Calculated properties

Calculations on RuCo2AlC (P4/mmm) with PBEsol yield a net moment of 0.16 μB/atom. With PBEsol, we obtain for CoFeBi2O8 (Cmmm) (ε_biax = +0.75% in the (100) plane) a net moment of 0.36 μB/atom. When unstrained NiTiO3 (R-3) is measured, the saturation moment per atom is 0.446 μB (in a saturating field, 1.5 K, pulsed-field magnetisation). Calculations on NiTiO3 (R32) (-3% biaxial strain in the (0001) plane) with r2SCAN (remark: not the ground state) yield a net moment of 0.40 μB/atom. With PBEsol, we obtain for CrMn2Ir3 (Amm2) (on the lattice of CrIr3Ru2) (remark: doubtful) a net moment of 0.05 μB/atom. With r2SCAN, we obtain for TiReCo4 (F-43m) a net moment of 1.20 μB/atom. With r2SCAN, we obtain for Cs2Li2RhO4 (Immm) a net moment of 0.11 μB/atom. With r2SCAN, we obtain for MnFe4PdNi2 (Pmmm) a net moment of 2.12 μB/atom. With PBEsol, we obtain for Ti4CoAu3 (P4/mmm) (remark: doubtful) a net moment of 0.08 μB/atom. Calculations on Li14Mn2O9 (P-3) with PBEsol+SOC yield a net moment of 0.40 μB/atom. Calculations on CoNi3Fe4 (R3m) with r2SCAN yield a net moment of 1.89 μB/atom. With PBEsol, we obtain for MnFe2Pt2Ni5 (P4mm) (-3.6% strain applied along the [001] axis) a net moment of 1.22 μB/atom. With N12, we obtain for Mn3Fe3PtNi (P4mm) (remark: doubtful) a net moment of 0.72 μB/atom.